[HSE06] Sn2SSe (Pmn21), (100) surface, 8.2 Å film: EA = 4.0 eV
[PET-OMat-S (machine-learned potential)] VW (Pm3̄m, No. 221): mixing enthalpy (reference states: V and W, both in space group Im3̄m) = -72.51 meV per atom
[PET-MAD-S 1.6 (machine-learned potential)] Pt₂Pd₂Te₇S (Cm, No. 8), close pair: pair interaction energy E_int (negative values indicate attraction) = -0.073 eV
[PBEsol] ScHF2 (P4/mmm), O substituting for F, 6.25% O: theoretical widest band gap in the vicinity of the Fermi level = 2.407 eV, theoretical energy gap between occupied and unoccupied states = 0.114 eV
[SCAN] rock-salt SnSe(110) surface (Fm3̄m, No. 225), 6.3 Å film (remark: doubtful): electron work function = 4.3 eV [experiment: SnSe (Pnma): work function = 3.9 eV]
[PBE0@PBE] beta-cristobalite SiO₂(110) surface (I4̄2d, No. 122), 8.8 Å film: theoretical lowest direct bandgap = 6.445 eV [experiment: bulk SiO2 (P42/mnm): optical gap = 8.75 eV (single crystal, 290 K, optical absorption threshold)]
[PBEsol] BaN₂(010) surface (C2/c, No. 15), 8.7 Å film: surface energy = 0.7 J/m^2
[PBE] chalcopyrite CuInSe₂(110) surface, 8.3 Å film: valence band maximum below the vacuum level = 5.0 eV [experiment: CuInSe2 (I-42d): ionisation energy = 5.65 eV (single crystal, (011) face, photoelectron spectroscopy)]
[LDA] BiSbCl8 (Immm) (remark: doubtful: the cell and its end members may not have kept one structure): SbCl₄–BiCl₄ mixing energy (Cmmm endmembers as reference) = -3.197 meV per atom
[PBEsol] MoTe4Br, neutral Mo vacancy in a sheet, 36-atom cell: EA = 4.2 eV
[PBE] K₄Na₂Al₂As₃P (Cm, No. 8): theoretical electronic band gap = 1.1 eV
[MACE-MPA-0 (machine-learned potential)] TiWGe₂Si₂(100) surface (C2, No. 5), 8.3 Å film: surface energy = 1.5 J/m^2
[PBE+D3(BJ)] Sn₂GeS₂Se₄, two-dimensional structure (remark: doubtful): EA = 5.3 eV
[HSE06@PBE] MgCdZnTe₃ (P3m1, No. 156): theoretical widest band gap in the vicinity of the Fermi level = 1.686 eV, theoretical energy gap between occupied and unoccupied states = 1.686 eV
[SevenNet-l3i5 (machine-learned potential)] Ta₅NbN₃ (Cm, No. 8), S_N (site 2 of 2), 1 in 9: substitutional energy = 1.7 eV
[PBEsol] BiSbScFeO₆ (R3, No. 146): mean atomic volume = 13 Å³/atom
[SCAN] alpha-quartz GeO2 (P3221), (0001) surface, 11.4 Å film: theoretical electronic band gap = 4.1 eV [experiment: bulk GeO2 (hexagonal, quartz type, P3121): band gap = 6.6 eV]
[PBE] WMo(001) surface (Pmmm, No. 47), 6.7 Å film: electron work function = 4.8 eV
[revPBE] C15 Be₂Cu, Zn_Cu, 1 in 8: substitutional energy = 0.2 eV
[rev-vdW-DF2] HfSeTe (P3m1, No. 156), two-dimensional structure, 3 layers: density of states N(E) averaged over approximately EF ± 0.2 eV = 0.150 states/eV per atom
[MS2] TiHfCN (R3m, No. 160), C_N⁰, 28-atom cell: density of states N(E) averaged over approximately EF ± 0.4 eV = 0.272 states/eV per atom
[MACE-MPA-0 (machine-learned potential)] Pb₂ZrTiO₆(010) surface (Amm2, No. 38), 4.0 Å film: surface energy = 0.8 J/m^2
[LDA] Mg₂Zn₂Br₃Cl₅ (P1, No. 1): theoretical electronic band gap = 3.9 eV
[PBE] WSSe (P-3m1), neutral Se-on-S antisite, 24-atom cell, from the pure elements (remark: doubtful: it includes the strain energy of another functional's geometry): defect formation energy = 0.6 eV
[PBEsol] ZrTi₃Si₈ (C222, No. 21), Si_Ti⁰ (site 1 of 2), 24-atom cell, from the pure elements: defect formation energy = 3.9 eV
[PBE+D3(BJ)] TiS₃ (P2₁/m, No. 11), two-dimensional structure, 1 layer: formation energy = -1.1 eV per atom
[MACE-MPA-0 (machine-learned potential)] wolframite-type ScTaO₄(001) surface, 5.1 Å film: surface energy = 1.1 J/m^2
[LDA] TaVO₅(010) surface (P2₁/m, No. 11), 5.6 Å film: valence band maximum below the vacuum level = 7.2 eV
[PBEsol] Cd₃ZnS₃Se (P3m1, No. 156), Se_S⁰ (site 2 of 3), 32-atom cell, from the pure elements: defect formation energy = 0.3 eV
[PBE] orthorhombic MgGeN₂(100) surface (Pna2₁, No. 33), 8.3 Å film: EA = 3.6 eV
[PBE] RbAlHf₂S₄O₂ (Cmmm, No. 65): mean S NN distance = 2.410 Å
[r²SCAN+rVV10] Bi3SbTe6 (Cm), sheet, 2 layers (remark: doubtful): EA = 4.4 eV